AlB2-type ZrB2 (P6/mmm) by vdW-DF3-opt2 → atomic volume 10.2 Å³/atom; vs experiment: volume 10.18 Å³/atom (diffraction)
SrMn₂As₂ (#164) by B3LYP → a 4.389 Å, c-axis length 7.398 Å; vs experiment: a = 4.296, c = 7.3 Å (trigonal CaAl2Si2-type, 300 K, hexagonal setting, powder XRD Rietveld)
delafossite CuGaO₂ (#166) by rev-vdW-DF2 → formation enthalpy -1.43 eV/atom
PrLuSe₃ (#63) by HSE06+D3 → a 3.981 Å, b 12.869 Å, c-axis length 9.832 Å; vs experiment: a = 4.005, b = 12.996, c = 9.865 Å (single crystal, 193 K, single-crystal X-ray diffraction, on the paper's own axes)
Ru2Ge3 (P-4c2) by HSE06 hybrid DFT → a 5.706 Å, c-axis length 9.230 Å; vs experiment: a = 5.67, c = 9.184 Å (diffraction)
gamma-Ge₃N₄ by r²SCANh → formation enthalpy -0.06 eV/atom; vs experiment: Ge3N4 (phase not stated): formation enthalpy -15.1 kcal/mol (298 K)
YbB₆ (#221) by rev-vdW-DF2 → net spin moment 0.00 μB/atom
Y₅Sn₃ (#193) by vdW-DF3-opt2 → formation enthalpy -0.81 eV/atom; vs experiment: formation enthalpy -582.4 kJ/mol (calorimetry)
NiTa₂O₆ (#136), using the r2SCAN+U-optimized structure by LC-ωPBE → calculated band-gap energy 9.84 eV
La4Ni3O10 (Cmce) by optB86b-vdW (remark: in its own antiferromagnetic order) → net spin moment 0.00 μB/atom
yellow-phase CsPbI₃ by optB86b-vdW → calculated band-gap energy 2.44 eV
Rb₂ZrF₆ (#164) by BLYP → calculated min. direct gap 6.85 eV
EuSe2 (I4/mcm) by r2SCAN meta-GGA → cohesive energy (Ec) 3.99 eV/atom
Ru3Sn7 (Im-3m) by MACE-MPA-0 (a learned potential that was trained on PBE), at its own relaxed structure and not DFT's → formation enthalpy -0.21 eV/atom
chiolite Na₅Al₃F₁₄ by HSE06 hybrid DFT → calculated min. direct gap 9.03 eV
CdMoTeO₆ (#113), structure relaxed with r2SCAN+rVV10 by r²SCAN0 → calculated min. direct gap 5.36 eV; vs experiment: band gap 3.59 eV (tetragonal)
CoB (Pnma) by r²SCAN-L → m_spin(Co) 0.00 μB
rhombohedral Bi2Se3 (R-3m) by DFT (PBEsol) → bulk modulus B 31 GPa; vs experiment: bulk modulus 53 GPa (rhombohedral tetradymite, 300 K, high-pressure powder XRD)
Li₂ZnSnSe₄ (#7), at the r2SCAN geometry by r²SCANh → calculated min. direct gap 2.62 eV; vs experiment: band gap 1.87 eV (monoclinic)
CsBiGeS4 (P21/c) by DFT-LDA → formation enthalpy -0.70 eV/atom
α-KLuW₂O₈ by r²SCAN+D4 → maximum phonon frequency at Γ with the non-analytical term correction 948 cm-1
layered perovskite Nd₂Ti₂O₇ by revPBE+D3 → formation enthalpy -3.24 eV/atom
Bi4Ge3O12 (I-43d) by optB86b-vdW → a 10.532 Å; vs experiment: a = 10.513 Å (X-ray diffraction)
double perovskite Sr₂CaWO₆ (#14) by HSE06+D3 → atomic volume 13.4 Å³/atom; vs experiment: volume 13.84 Å³/atom (293 K, diffraction)
wurtzite MgTe by RPBE → a 4.661 Å, c-axis length 7.583 Å; vs experiment: a = 4.54, c = 7.39 Å (wurtzite, 298 K)
Cs₂AgInCl₆ double perovskite (#225) by rev-vdW-DF2 → a 10.478 Å; vs experiment: a = 10.481 Å (cubic double perovskite (elpasolite), powder XRD)
Cs₂HgSn₃S₈ (#19), structure relaxed with r2SCAN+rVV10 by r²SCAN with spin-orbit coupling → calculated min. direct gap 2.02 eV; vs experiment: band gap 2.72 eV (orthorhombic)
Na2WO4 (Fd-3m) by DFT-LDA → formation enthalpy -2.38 eV/atom; vs experiment: formation enthalpy -1541.8 kJ/mol (cubic, 298 K)
rock salt NaCl by HSE06+D3 → elastic stiffness c33 68.5 GPa, elastic stiffness c44 13.5 GPa, elastic stiffness c66 13.5 GPa; vs experiment: C44 12.7 GPa (rock-salt, single crystal, bending and twisting rods), C66 12.8 GPa (single crystal)
CaAlSiN₃ (#9) by r²SCAN0 → atomic volume 11.5 Å³/atom
K2Zn(CN)4 (Fd-3m) by revTPSS → shear modulus (isotropic average) 4.69 GPa, E (polycrystalline average) 12.8 GPa, aggregate Poisson's ratio 0.361, elastic stiffness c11 23.1 GPa, elastic stiffness c12 11.3 GPa, elastic stiffness c13 11.3 GPa
Ba2YInTe5 (Cmc21), on the r2SCAN+rVV10 structure by evGW0 → calculated min. direct gap 1.90 eV; vs experiment: band gap 1.36 eV (powder, diffuse reflectance)